Calculated properties

With DFT (PBEsol), we obtain for PtNi₃GeSi₃ in Pm (pressure: 9 GPa) a longest distance from Pt to its first shell of neighbours of 2.762 Å and a change in volume of -4.460 %.
Calculations on PtNi₃Si₄ in R3 with PET-OMat-S (machine-learned potential) yield a volume of 12.3 Å³/atom.
Calculations on TaSiGe₂ in R3m with DFT (PBE) yield a volume of 23.4 Å³/atom.
With HSE06@PBE, we obtain for Ga₇AlP₃As₅ in Pm ((001) plane strained biaxially by +2%) a calculated smallest direct gap of 1.419 eV.
Calculations on Ru₂PtNi in P4/mmm with r²SCAN+rVV10 yield a density of states within about 0.2 eV of the Fermi level of 1.558 states/eV per atom and a mean Fermi velocity of 3.227 10⁵ m/s.
Calculations on RuCo3Si4 in R3 (-4.5% uniaxial strain along [1-100]) with DFT (PBEsol) yield a net moment of 0.09 μB/atom.
Calculations on Cr₃NiB₆ in Amm2 with DFT (PBE) yield a net moment of 0.00 μB/atom.
Calculations on BYNO in P4/mmm with DFT (PBEsol) yield a volume of 15.0 Å³/atom. Experiment gives Ba2YNbO6 (Fm-3m) a volume of 14.99 Å³/atom (diffraction).
Calculations on MgZnPI in P3m1 ((0001) plane strained biaxially by +1.6%) with DFT (PBEsol) yield an energy relative to the unstrained cell of 3.975 meV/atom and a mean in-plane stress, positive in tension of 1.458 GPa.
Calculations on 15R-ZnS in R3m with DFT-LDA yield a hole mass (harmonic mean over directions) of 0.350 m_e. As measured, ZnS (phase not stated) has a hole mass of 0.58 m_e (300 K, zincblende and wurtzite not distinguished).
With r2SCAN meta-GGA, we obtain for InGaTe₂ in I222 a lattice constant a of 6.990 Å, a lattice constant b of 8.369 Å, a lattice constant c of 8.478 Å, a density of 5.889 g/cm³, a mean distance to the nearest neighbour of 2.886 Å and a shortest distance from Ga to its first shell of neighbours of 2.660 Å.
With r²SCAN+SOC, we obtain for Hf5ZrN6 in P-62m (+2.25% uniaxial strain along [0001]) a density of states within about 0.4 eV of the Fermi level of 0.275 states/eV per atom.
Calculations on Y₂GaAl₃N₆ in P3m1 (at the lattice parameters of Sc₂GaAl₃N₆) with HSE03 yield a calculated band gap of 1.05 eV.
With PET-OMat-S (machine-learned potential), we obtain for Ga₅AlP₆ in Pm ((001) plane strained biaxially by +3%) a volume of 21.9 Å³/atom.
Calculations on rhombohedral perovskite lanthanum aluminum oxide with DFT (PBE) yield a calculated smallest direct gap of 4.040 eV. In the lab, it shows a band gap of 5.6 eV (single crystal, optical measurement).
Calculations on Cs₃ZnBr₅ in I4/mcm ((001) plane strained biaxially by -1.5%) with HSE06@PBE yield a calculated band gap of 4.94 eV.